Calculations on the (11-20) surface of Ga3AlP2As2 (R3m) (3.9 Å film) with DFT-LDA yield a valence band maximum below the vacuum level of 5.61 eV.
Calculations on a (100)-oriented surface of ordered Hf$_{0.5}$Ti$_{0.5}$O$_2$ (C2, monoclinic) (9.7 Å thick film) with GGA-PBE yield a valence band maximum below the vacuum level of 7.67 eV.
With DFT-LDA, we obtain for the (010) surface of InGa2Al2As5 (Imm2) (4.0 Å film) a valence band maximum below the vacuum level of 5.43 eV.
Calculations on a (11$\bar{2}$0)-oriented surface of ordered AlAs$_{0.5}$Sb$_{0.5}$ (P3m1, trigonal) (8.4 Å thick film) with r²SCAN yield a valence band maximum below the vacuum level of 5.39 eV.
With HSE06@PBE, we obtain for a free-standing 2D crystal of ordered MoS$_{0.5}$Se$_{1.5}$ (Cm, monoclinic) (number of layers: 3) (remark: doubtful) a valence band maximum below the vacuum level of 4.73 eV.
With GGA-PBEsol, we obtain for the (100) surface of Bi2O2Se (I4/mmm) (3.9 Å film) a valence band maximum below the vacuum level of 4.99 eV. Measurements on Bi2O2Se (I4/mmm) find an ionisation energy of 5.1 eV (n-type, valence band level).
With r²SCAN, we obtain for a sheet of 2H-WS2 (P63/mmc) (5 layers) a valence band maximum below the vacuum level of 5.31 eV. When WS2 (R3m) is measured, the ionisation energy is 5.74 eV (film, 1 layer).
With WC, we obtain for a (100)-oriented surface of ordered In$_{0.5}$Ga$_{0.5}$S (Pmn2$_1$, orthorhombic) (5.7 Å thick film) a valence band maximum below the vacuum level of 5.60 eV.
With PBE+D3(BJ), we obtain for a sheet of BiSbTe3 (R3m) (1 layer) a valence band maximum below the vacuum level of 5.05 eV.
Calculations on the (010) surface of Li3AlGa2S3Se3 (Cm) (11.0 Å film) with HSE06@PBE yield a valence band maximum below the vacuum level of 6.34 eV.
With GGA-PBEsol, we obtain for the (10-10) surface of KMgSb (P63mc) (8.3 Å film) a valence band maximum below the vacuum level of 2.64 eV.
Calculations on a (11$\bar{2}$0)-oriented surface of ordered Si$_{0.5}$Ge$_{0.25}$Sn$_{0.25}$ (P3m1, trigonal) (6.1 Å film with H-terminated surfaces) with r²SCAN yield a valence band maximum below the vacuum level of 5.21 eV.
With PBE+D3(BJ), we obtain for a (100)-oriented surface of GaAl$_2$As$_3$ (I$\bar{4}$m2, tetragonal) (6.0 Å thick film) a valence band maximum below the vacuum level of 5.12 eV.
Calculations on a (110)-oriented surface of rocksalt lithium chloride (Fm$\bar{3}$m, cubic) (20.0 Å thick film) with GGA-PBE yield a valence band maximum below the vacuum level of 6.78 eV.
With GGA-PBE, we obtain for a free-standing 2D crystal of ordered GaSe$_{0.5}$S$_{0.5}$ (P6$_3$mc, hexagonal) (number of layers: 3) (remark: doubtful) a valence band maximum below the vacuum level of 5.88 eV.
Calculations on the (11-20) surface of KLuF4 (R-3m) (5.8 Å film) with optB88-vdW yield a valence band maximum below the vacuum level of 8.10 eV.
Calculations on a neutral Hf vacancy in a sheet of HfSSe (36 atoms/cell) with GGA-PBEsol yield a valence band maximum below the vacuum level of 6.21 eV.
With HSE06@PBE, we obtain for a free-standing 2D crystal of ZrSSe (P3m1, trigonal) (1L) a valence band maximum below the vacuum level of 6.33 eV.
With HSE, we obtain for a sheet of 6R-PbI2 (R-3m) (1 layer) a valence band maximum below the vacuum level of 6.91 eV.
With HSE06@PBE, we obtain for a (001)-oriented surface of KNa$_2$AuO$_2$ (Pnnm, orthorhombic) (7.9 Å thick film) a valence band maximum below the vacuum level of 4.14 eV.
With GGA-PBE, we obtain for a (11$\bar{2}$0)-oriented surface of ScAlCTe (R3m, rhombohedral) (3.8 Å thick film) a valence band maximum below the vacuum level of 5.13 eV.
With r2SCAN+rVV10, we obtain for a (110)-oriented surface of zincblende Si$_{0.5}$Ge$_{0.5}$ (21.8 Å film with H-terminated surfaces) a valence band maximum below the vacuum level of 4.52 eV.
Calculations on a (11$\bar{2}$0)-oriented surface of In$_2$AlSb$_3$ (P3m1, trigonal) (4.5 Å thick film) with HSE06@PBE yield a valence band maximum below the vacuum level of 5.19 eV.
Calculations on a (100)-oriented surface of In$_2$AlP$_3$ (I$\bar{4}$m2, tetragonal) (8.1 Å thick film) with LAK yield a valence band maximum below the vacuum level of 5.73 eV.
With HSEsol, we obtain for the (100) surface of TiBrCl (P4/nmm) (11.5 Å film) a valence band maximum below the vacuum level of 5.88 eV.
With r²SCAN, we obtain for a (0001)-oriented surface of beta-tin(IV) nitride (6.9 Å thick film) a valence band maximum below the vacuum level of 6.07 eV. Experimentally, Sn3N4 (Fd-3m) has an ionisation energy of 5.9 eV (film).
With HSE06@PBE, we obtain for a free-standing 2D crystal of Al$_6$TeSe$_3$S$_2$ (remark: doubtful) a valence band maximum below the vacuum level of 6.39 eV.
With HSE, we obtain for a free-standing 2D crystal of rhombohedral chromium trichloride (R$\bar{3}$, rhombohedral) (number of layers: 2) a valence band maximum below the vacuum level of 8.41 eV.
With WC, we obtain for a (0001)-oriented surface of quartz (silicon dioxide) (P3$_2$21, trigonal) (7.3 Å thick film) a valence band maximum below the vacuum level of 8.56 eV. Experimentally, SiO2 (amorphous) has an ionisation energy of 9.4 eV.
With DFT-LDA, we obtain for a (110)-oriented surface of ordered Sr$_{0.5}$Ca$_{0.5}$Te (P4/mmm, tetragonal) (19.4 Å thick film) a valence band maximum below the vacuum level of 4.74 eV.
Calculations on a (11$\bar{2}$0)-oriented surface of Al$_2$CS (R3m, rhombohedral) (3.4 Å thick film) with HSEsol yield a valence band maximum below the vacuum level of 5.34 eV.
With GGA-PBE, we obtain for a (110)-oriented surface of ordered Ge$_{0.5}$Si$_{0.5}$O$_2$ (C222$_1$, orthorhombic) (15.2 Å thick film) a valence band maximum below the vacuum level of 8.22 eV.